DFT-HSE06 run on tetragonal CaPdAuAg intermetallic (space group I-4m2, No. 119), (100) surface, 6.3 Å thick (remark: doubtful: it includes the strain energy of another functional's geometry) finished: γ_surf = 0.8 J m⁻²
PET-OMat-S (machine-learned potential) run on orthorhombic CuHg2AlTe4 (copper mercury aluminum telluride) (space group Pmn2_1, No. 31) finished: average volume per atom = 32 Å^3/atom
DFT-PBEsol run on Sc4Cr2MnReC2Si4 (space group P1) finished: mean nearest-neighbor distance d_NN(Re) = 1.942 Å
DFT-HSE06 run on orthorhombic Zr5Si3 (zirconium silicide) (space group Fmmm, No. 69), germanium-for-silicon substitution (Ge(Si)) (9-fold site), 1 out of 12 finished: substitutional energy = 0.2 eV
EAM (force field) run on tetragonal Fe3Al intermetallic (space group I4/mmm, No. 139), (100) surface, 10.0 Å thick finished: γ_surf = 1.5 J m⁻²
TASK run on rhombohedral ZrSe2 (zirconium selenide) (space group R-3m, No. 166), nanosheet, thickness of 2 layers finished: ionization potential = 6.1 eV; vs measured: ZrSe2 (P-3m1): ionisation energy 6.12 eV (single crystal, (001) face, photoemission)
DFT-r2SCAN run on Sr2AuGa4Ge3 (space group P-4m2), neutral Sr interstitial, 40-atom cell, from the pure elements (remark: doubtful) finished: defect formation enthalpy ΔH_f = 1.8 eV
vdW-DF-C09 run on RbCl2F (space group Cm), O substituting for F, 1 in 9 finished: calculated maximum bandgap in the neighbourhood of the Fermi energy = 1.642 eV, calculated gap between the highest occupied and lowest unoccupied levels = 0.359 eV